{"formula": "fcc Ir", "sg": "Fm-3m", "case": "ε_[111] = -1.5%, uniaxial", "xc": "LDA", "atomic volume [Å^3/atom]": 13.9, "measured": "unstrained Ir (Fm-3m): volume = 14.15 Å³/atom (diffraction)"}
{"formula": "CoMo3", "sg": "Immm", "case": "+1% uniaxial strain along [001]", "xc": "r2SCAN", "d_max from Co to its first coordination shell [Å]": 3.129}
{"formula": "ε-Ti2N", "sg": "P42/mnm", "case": "-1% biaxial strain in the (110) plane", "xc": "r2SCAN", "atomic volume [Å^3/atom]": 12.1, "measured": "unstrained Ti2N (P42/mnm): volume = 12.37 Å³/atom (diffraction)"}
{"formula": "hexagonal Cd₅Au", "sg": "P-62m", "xc": "HISS+SOC", "atomic volume [Å^3/atom]": 20.1}
{"formula": "Ba2GeO4", "sg": "I4/mmm", "case": "+2% uniaxial strain along [001], other dimensions held", "xc": "MACE-MPA-0 (machine-learned potential)", "remark": "without LO-TO splitting", "highest optical phonon frequency at Γ [cm^-1]": 485}
{"formula": "trigonal Cs₃ClBr₂", "sg": "P-3m1", "xc": "r2SCAN", "wavenumber of the lowest-lying optical phonon at the Brillouin zone centre (negative if imaginary) [cm^-1]": 38.68}
{"formula": "trigonal Al₅GaN₆", "sg": "P31m", "xc": "PBEsol", "ε(0)": 9.0}
{"formula": "YCoAl5", "sg": "P4/mmm", "case": "+3% uniaxial strain along [100], other dimensions held", "xc": "LDA", "mean density of states in a window of roughly ±0.2 eV centred on EF [states/eV per atom]": 0.283}
{"formula": "orthorhombic ScCa₂N₃", "sg": "Immm", "xc": "MACE-MPA-0 (machine-learned potential)", "remark": "without LO-TO splitting", "highest optical phonon frequency at Γ [cm^-1]": 375}
{"formula": "rhombohedral Al₂In₃AsSb₄", "sg": "R3m", "case": "at p = 0.5 GPa", "xc": "r2SCAN", "wavenumber of the lowest-lying optical phonon at the Brillouin zone centre (negative if imaginary) [cm^-1]": 28.93}
{"formula": "GaInO₃ II", "case": "ε_[11-20] = -2.25%, uniaxial", "xc": "r2SCAN", "wavenumber of the lowest-lying optical phonon at the Brillouin zone centre (negative if imaginary) [cm^-1]": 84.83, "relative permittivity εr (electronic contribution, averaged over directions)": 4.074, "long-wavelength index of refraction (isotropic average)": 2.018}
{"formula": "trigonal GaSnAgF₆", "sg": "P3", "case": "biaxially strained by +1.5% in the (0001) plane", "xc": "r2SCAN", "calculated band gap [eV]": 4.04}